Computed values

Crystal & Symmetry & System & experiment & Method & Remark & Result \\
\hline
cubic BaTiO3 & No. 221 & at 3 GPa & BaTiO3 (Pm-3m) at ambient pressure: volume = 12.87 Å³/atom (diffraction) & GGA-PBE & - & cell volume per atom 13 Å³ per atom \\
NbZrTi2O8 & No. 25 & - & - & MACE-MPA-0 (machine-learned potential) & - & frequency of the lowest Γ-point optical mode (negative values denote imaginary frequencies) -133.6 1/cm \\
hcp Hf & No. 194 & - & - & GGA-PBEsol & without LO-TO splitting & highest phonon wavenumber at q = 0 (without LO–TO splitting) 106 1/cm \\
MnS & No. 36 & - & MnS (Fm-3m): bulk modulus = 72 GPa & GGA-PBEsol & - & bulk modulus B 56 GPa \\
Zr3GeO8 & No. 121 & - & - & GGA-PBEsol & - & mh* (harmonic average over directions) 1.892 m₀ \\
TaMoRu3Co3 & No. 6 & - & - & GGA-PBE & - & length of lattice vector a 5.338 angstrom; unit cell dimension b 4.269 angstrom; cell parameter along the c axis 5.339 angstrom; calculated density 11.90 g/cm^3; nearest-neighbor distance averaged over all atoms 2.588 angstrom; conventional-cell β 119.7 degrees \\
CdMnTe2 & No. 156 & - & - & HSE03 & not the ground state & maximum local spin moment 4.497 Bohr magnetons \\
MgGeNBi & No. 156 & - & - & MACE-MPA-0 (machine-learned potential) & - & E_f -0.1 eV per atom \\
Cd2MgTe3 & No. 119 & - & - & GGA-PBEsol & - & elastic modulus C13 34.21 GPa; elastic modulus C33 49.30 GPa; elastic modulus C44 18.27 GPa; isotropic Poisson ratio (VRH) 0.351; longitudinal wave velocity of the polycrystalline aggregate 3.332 km s⁻¹; polycrystalline shear wave velocity 1.597 km s⁻¹ \\
AlB7N7P & Imm2 & - & - & PBE+D3(BJ) & doubtful & mean density of states in a window of roughly ±0.4 eV centred on EF 0.049 states/eV per atom \\
ZrWSiN & No. 160 & at 10 GPa & - & PET-MAD-S 1.6 (machine-learned potential) & doubtful: it relaxed to a cell whose proportions differ from the given one's by over 8% & cell volume per atom 13 Å³ per atom \\
MnFe2Ni9 & No. 123 & - & - & PET-OMat-S (machine-learned potential) & - & bulk modulus B 168 GPa \\